Calculated properties

We ran DFT-r2SCAN on face-centered cubic Ni and found that its Ni spin moment is 0.82 Bohr magnetons. Experimentally, it has an ordered moment of 0.6 μB (fcc, for Ni, 0 K, neutron diffraction).
When hexagonal Mn5Si3 in P63/mcm is calculated with rev-vdW-DF2, the mean atomic volume is 11.3 Å3/atom. Experiment gives it a volume of 12.44 Å³/atom (diffraction).